Calculated properties

When Cd2Pb2STe3 (space group P3m1, No. 156) is calculated with HSE06 hybrid DFT, the calculated band gap is 1.77 eV. When Al5Ga (space group C2, No. 5) is calculated with r2SCAN+SOC, the volume is 22.8 Å³ per atom. We ran r2SCAN meta-GGA on LuRhH6 (space group R-3m, No. 166) and found that its bulk elastic modulus is 86 GPa. When Fr2ZnF5 (space group P4/mmm, No. 123) (+2% uniaxial strain along [110], other dimensions held) is calculated with HSE06 hybrid DFT (remark: doubtful: the average over energy may be far from the value at the Fermi level itself, and can even change the other way), the density of states within about 0.2 eV of the Fermi energy is 0.717 states/eV per atom. As measured, NiSe (P63/mmc) has a volume of 15.55 Å³/atom (diffraction). We ran SCAN+rVV10 on NiSe (space group Fm-3m, No. 225) and found that its volume is 14.9 Å³ per atom. When Ca2PtAu3 (space group R-3m) is calculated with HSE06 hybrid DFT, the volume is 20.6 Å³ per atom. In the lab, SrSe (Fm-3m) shows an optical gap of 3.73 eV (NaCl type, 300 K, absorption edge). We ran GW (G₀W₀@LDA) on NaCl-type SrSe and found that its calculated band gap is 3.20 eV. We ran r2SCAN meta-GGA on MgInAlO4 (space group Imma, No. 74) and found that its lowest zone-centre optic mode frequency (negative when imaginary) is 109.2 cm^-1, its lattice thermal conductivity at 300 K, averaged over x, y and z is 16.75 W m⁻¹ K⁻¹ and its isotropic average of the lattice thermal conductivity tensor at 300 K in the absence of isotopic disorder is 16.84 W m⁻¹ K⁻¹.